Calculated properties

RhCoCa₃O₆ in R3̄c, rhombohedral by r²SCAN+rVV10 → largest spin moment on one atom 2.863 μB [measured: ordered moment 3.7 μB (for Co, along c, ordered trigonal prismatic Co site, neutron diffraction)]
AgTbTe₂ in P4̄2₁m, tetragonal by DFT-PBEsol (remark: not the ground state) → largest spin moment on one atom 5.827 μB
NaCoF3 in Pnma, (100) surface, 11.2 Å film by HISS (remark: not the ground state) → largest spin moment on one atom 2.746 μB
Mn₂CrSrF₈ in Cmmm, orthorhombic, (100) facet, film thickness 10.5 Å by hybrid DFT (HSE06) (remark: not the ground state) → largest spin moment on one atom 4.479 μB
iron(III) arsenate in P1̄, triclinic by DFT (r2SCAN) → largest spin moment on one atom 3.944 μB [measured: FeAsO4 (P21/c): ordered moment 4.01 μB (for Fe, 4.2 K, time-of-flight neutron powder diffraction)]
cupric hexafluorosilicate in P1̄, triclinic by SOGGA → largest spin moment on one atom 0.753 μB
rock salt iron monoxide by HSEsol → largest spin moment on one atom 3.713 μB [measured: ordered moment 4.03 μB (for Fe, for the composition Fe₀.₉₉O, at 8 K, by neutron diffraction, on a powder)]
V₂Ga₂O₇ in C2/m, monoclinic, (110) facet, film thickness 9.7 Å by DFT-PBEsol → largest spin moment on one atom 1.114 μB
Ca2MnV2O8 in C2/m by DFT (r2SCAN) → largest spin moment on one atom 2.653 μB, energy of mixing from Ca2V3O8 and Ca2Mn3O8 in the C2/m structure -9.309 meV/atom
In₃Sc₄YN₈ in P2/m, monoclinic, V_In× (site 2 of 2), 32 atoms per supercell by HLE16 → largest spin moment on one atom 0.420 μB
dichlorobis(hydrazine)manganese(II) in C2/m, monoclinic by PBEsol+SOC → largest spin moment on one atom 4.445 μB, largest orbital moment on one atom, in size 0.002 μB
MoCs₂OF₅ in I4mm, tetragonal, (100) facet, film thickness 6.4 Å by DFT-PBEsol → largest spin moment on one atom 0.505 μB
cupric molybdate in Cmcm, orthorhombic by DFT (r2SCAN) → largest spin moment on one atom 0.709 μB
AlVO₃ in P2₁/m, monoclinic, (100) facet, film thickness 4.9 Å by r²SCAN+D3(BJ) (remark: not the ground state) → largest spin moment on one atom 1.440 μB
LaMnO3 in R-3c by HISS → largest spin moment on one atom 3.738 μB [measured: LaMnO3 (Pnma): ordered moment 3.7 μB (for Mn)]
FeLiO₃ in R3̄, rhombohedral by PBEsol+SOC → largest spin moment on one atom 2.116 μB, largest orbital moment on one atom, in size 0.002 μB
Ba3HfTiMnO9 in P3m1 by DD-r²SCANH → largest spin moment on one atom 2.900 μB
CoLaPoO₆ in P312, trigonal, (112̄0) facet, film thickness 10.4 Å by HISS → largest spin moment on one atom 1.191 μB
Pt₂CoW in I4/mmm, tetragonal, (100) facet, film thickness 5.7 Å by DFT (r2SCAN) → largest spin moment on one atom 2.024 μB
potassium trifluoromanganate, thin film exposing the (100) face, ca. 9 Å thick by DFT (LDA) (remark: not the ground state) → largest spin moment on one atom 4.580 μB
Ba2CoB2O6 in C2/m, (010) surface, 7.9 Å film by DFT-PBEsol (remark: not the ground state) → largest spin moment on one atom 2.502 μB
Fe4RhPt in F-43m, neutral Fe-on-Rh antisite, 24-atom cell by HISS → largest spin moment on one atom 3.422 μB
V2TiO5 in Cmcm, (001) surface, 4.9 Å film by hybrid DFT (HSE06) (remark: doubtful: the result may have an error that comes from the set-up or the analysis) → largest spin moment on one atom 1.469 μB
Ga₂InAs₂Sb in I4̄m2, tetragonal, Mg_Ga, on 1 of 10 sublattice sites by SCAN0 → largest spin moment on one atom 0.108 μB